Simulation summary

monoclinic ordered NiCl₁.₅Br₀.₅ (#12), biaxially strained by +2% in the (001) plane by LDA (remark: doubtful) -> electron effective mass 1.15 electron masses
2H-ZnS by PBEsol -> electron effective mass 0.17 electron masses; vs experiment: electron mass = 0.28 m_e (experimental value quoted from Madelung's 1992 compilation)
cubic Pb₂TlTaO₆ (#225) by PBE -> electron effective mass 0.28 electron masses
orthorhombic Ca₂MgCdN₂I₂ (#35) by MS2 -> electron effective mass 0.27 electron masses
rhombohedral ordered Al₀.₈Ga₀.₂N (#160), biaxially strained by +1.6% in the (0001) plane, cell otherwise fixed by PBEsol -> electron effective mass 0.38 electron masses
orthorhombic MgZnHgTe₃ (#44) by PBEsol+D3 -> electron effective mass 0.07 electron masses
SrPb2Zr2Nb2O12 (R-3m), on the lattice of Ba2SrZr2Nb2O12 by PBEsol -> electron effective mass 0.54 electron masses
orthorhombic MgPbO₂ (#38) by LDA -> electron effective mass 0.41 electron masses
monoclinic MgGeSn₂N₄ (#5) by PBE+D3 -> electron effective mass 0.49 electron masses
monoclinic ordered SiS₀.₂₅Se₁.₇₅ (#5) by TPSS -> electron effective mass 0.51 electron masses
ScPbSbBr2 (P-6m2) by r2SCAN+rVV10 -> electron effective mass 0.43 electron masses
antifluorite K2O (Fm-3m) by TASK -> electron effective mass 0.50 electron masses
tetragonal Cs₂PbCdCl₆ (#123) by WC -> electron effective mass 0.37 electron masses
A-type La₂O₃, biaxially strained by +1.6% in the (0001) plane by LDA -> electron effective mass 1.27 electron masses
α-Bi₂O₃ (#14), biaxially strained by +1.5% in the (010) plane by r2SCAN -> electron effective mass 0.85 electron masses
tetragonal ordered Hf₀.₇₅Zr₀.₂₅O₂ (#115), lattice fixed to that of Hf₃TiO₈ by PBEsol -> electron effective mass 0.93 electron masses
ScTaO4 (P-4m2) by PBEsol (remark: doubtful) -> electron effective mass 0.64 electron masses
trigonal LuYO₃ (#156) by LDA -> electron effective mass 0.80 electron masses
orthorhombic Pb₄Zr₂Sb₂O₁₃ (#44), -3.6% strain along the [100] axis, no transverse cell relaxation by r2SCAN -> electron effective mass 0.35 electron masses
monoclinic W₄SSe₆Te (#8), biaxially strained by -2.25% in the (100) plane, cell otherwise fixed by r2SCAN+D3(BJ) (remark: doubtful) -> electron effective mass 0.44 electron masses
monoclinic CuC₅N₃H₄S (#4) by PBE+D3 -> electron effective mass 4.69 electron masses
In2AlP2Sb (Imm2), +2% uniaxial strain along [001] by PBEsol (remark: doubtful: the gap is so narrow that the bands may be inverted) -> electron effective mass 0.05 electron masses
NaCuHfN2 (P-4m2) by LDA -> electron effective mass 0.29 electron masses
rhombohedral SnSi₁₃ (#146) by r2SCAN -> electron effective mass 0.26 electron masses